First-principles data

PdPt6 (C2/m)
functional: PET-OMat-S (machine-learned potential)
formation energy: -0.02 eV per atom

Ba2Cu2ZnO2S2 (I4/mmm)
functional: r²SCAN0
calculated Eg^dir: 2.996 eV

Mg5S3Se2 (Immm)
functional: vdW-DF2
calculated band gap Eg: 1.97 eV

Ga2NSb (P3m1), P = 10 GPa
functional: PET-OMat-S (machine-learned potential)
lowest Γ-point phonon frequency excluding acoustic modes (imaginary reported as negative): 22.79 cm⁻¹

stannite Cu2CdGeSe4, +2% (001) biaxial strain
functional: DFT-r2SCAN
unit-cell parameter a: 5.892 Å
c: 10.79 Å
volumetric mass density: 5.569 g/cm3
average nearest-neighbor distance: 2.450 Å
shortest Ge nearest-neighbour distance: 2.413 Å
longest Ge–neighbour distance in the first coordination sphere: 2.413 Å
expt.: unstrained Cu2CdGeSe4 (tetragonal stannite, I-42m): a = 5.748, c = 11.053 Å (diffraction); unstrained Cu2CdGeSe4 (α, stannite type, I-42m): density = 5.45 g/cm³

CaMg3La2Pt4 (C222)
functional: SCAN
remark: doubtful: it includes the strain energy of another functional's geometry
formation energy: -1.04 eV per atom

Ca4Ga3Ge (Pmm2)
functional: SevenNet-0 (machine-learned potential)
remark: without LO-TO splitting
ω_max(Γ): 169 cm⁻¹

Sb2Se2Te (R3m)
functional: r²SCAN+rVV10
calculated Eg^dir: 0.554 eV

Sn3Te4 (R-3m)
functional: rVV10
formation energy: -0.18 eV per atom

C24H10F24N10Ir2 (P-1)
functional: DD-r²SCANH
calculated band gap Eg: 6.44 eV

Ta6ZrRu (I4/mmm)
functional: DFT-r2SCAN
DOS near EF (about ±0.2 eV): 0.924 states/eV per atom

NbMoSi2C4 (P3m1), P3m1 order with 30% unlike pairs
functional: DFT-PBEsol
formation energy: 0.18 eV per atom

Bi-IV (Cmce), +4.5% uniaxial strain along [001], other dimensions held
functional: DFT-HSE06
σ (uniaxial, tension positive): 2.449 GPa

PtAsS (P2_13), with the lattice vectors of PtSbS
functional: DFT-PBEsol
DOS near EF (about ±0.4 eV): 0.484 states/eV per atom

SnTe (F-43m)
functional: WC
remark: doubtful: it includes the strain energy of another functional's geometry
energy relative to the NiAs-type phase: 302.0 meV per atom

NbCoSi (F-43m), with the lattice vectors of MoCoSi
functional: DFT-PBEsol
calculated band gap Eg: 0.82 eV